crystal  space group  functional  result  measured
Y$_6$SiSe$_3$S$_2$  C2/m, monoclinic  DFT (r2SCAN)  elastic constant (C46) 23.7 GPa  -
La$_6$NiAs$_2$  P$\bar{6}$2m, hexagonal  r2SCAN+rVV10  states at the Fermi level per eV per atom of its element (La 5d) 1.02; states at the Fermi level per eV per atom of its element (La 4f) 0.12; states at the Fermi level per eV per atom of its element (Ni 3d) 0.34; states at the Fermi level per eV per atom of its element (As 4s) 0.020; states at the Fermi level per eV per atom of its element (As 4p) 0.19  -
Na2FeH2F8  C2/m  r2SCAN+U shifted to the HSE06 gap  onset of direct absorption at 1 per μm 2.79 eV; theoretical onset above band gap 0.13 eV; onset of direct absorption at 10 per μm 4.14 eV; direct absorption at 589 nm 0.00 per μm; efficiency of an ideal solar cell 0.5 μm thick by direct absorption 2.8 %  -
La$_4$Bi$_2$SbAs  P2/m, monoclinic  r2SCAN+rVV10  elastic constant (C11) 101 GPa; elastic constant (C12) 30.4 GPa; elastic constant (C13) 43.0 GPa; elastic constant (C22) 100 GPa; elastic constant (C23) 43.2 GPa; elastic constant (C33) 88.0 GPa  -
Sc$_2$Ni$_3$Zn$_2$  R$\bar{3}$m, rhombohedral  DFT (r2SCAN)  colour CIELAB (L*) 77; colour CIELAB (a*) -1; colour CIELAB (b*) 7; colour CIELAB (C*) 7  -
Sc$_3$RuZn$_2$  P4/mmm, tetragonal  DFT (r2SCAN)  shear modulus 53.0 GPa; Young's modulus 135 GPa; Poisson ratio 0.27; density 5.70 g/cm³; hydrostatic bulk modulus 97.3 GPa; universal anisotropy index 0.35  -
Rb$_2$NaZnBi$_2$  Ibam, orthorhombic  r2SCAN+rVV10  states at the Fermi level per eV per atom of its element (Zn 3d) 0.031; states at the Fermi level per eV per atom of its element (Bi 6s) 0.006; states at the Fermi level per eV per atom of its element (Bi 6p) 1.55  -
Gd$_6$FeBi$_2$  P$\bar{6}$2m, hexagonal  r2SCAN+rVV10  volume 28.6 Å³ per atom  volume 28.45 Å³/atom (270 K, diffraction)
CuMg$_2$AlSe$_4$  I$\bar{4}$2m, tetragonal  DFT (r2SCAN)  shear modulus 22.1 GPa; Young's modulus 58.8 GPa; Poisson ratio 0.33; density 3.95 g/cm³; hydrostatic bulk modulus 58.4 GPa; universal anisotropy index 0.82  -
Sc$_2$CuAl$_9$  P4/mmm, tetragonal  DFT (r2SCAN)  mean Bader basin volume (Sc) 11.5 Å³; mean Bader basin volume (Cu) 16.9 Å³; mean Bader basin volume (Al) 17.3 Å³  -
Cs2CuAuBr2Cl4  I4/mmm  r2SCAN+rVV10  mean Bader charge (Cs) 0.87 e; mean Bader charge (Cu) 0.72 e; mean Bader charge (Au) 0.73 e; mean Bader charge (Br) -0.58 e; mean Bader charge (Cl) -0.50 e  -
C$_{14}$H$_{14}$O$_3$  P2$_1$, monoclinic  r2SCAN+rVV10  nearest neighbours (H–O) 1.00 Å; nearest neighbours (C–H) 1.08 Å; nearest neighbours (C–O) 1.22 Å; nearest neighbours (C–C) 1.37 Å  -